Rb2CaThS4 [P2/m] / r²SCAN / a: 7.219 Å / unit cell dimension b: 4.233 Å / lattice parameter c: 8.028 Å / theoretical density: 4.058 g/cm^3 / average nearest-neighbor distance ⟨dNN⟩: 2.942 Å / angle β between the conventional lattice vectors a and c: 107.6 deg
SrNi2As2 [#139] / r²SCAN / a: 4.087 Å / lattice parameter c: 10.87 Å / theoretical density: 6.488 g/cm^3 / average nearest-neighbor distance ⟨dNN⟩: 2.532 Å; vs observed: a = 4.154, c = 10.29 Å (ThCr2Si2-type tetragonal, 300 K)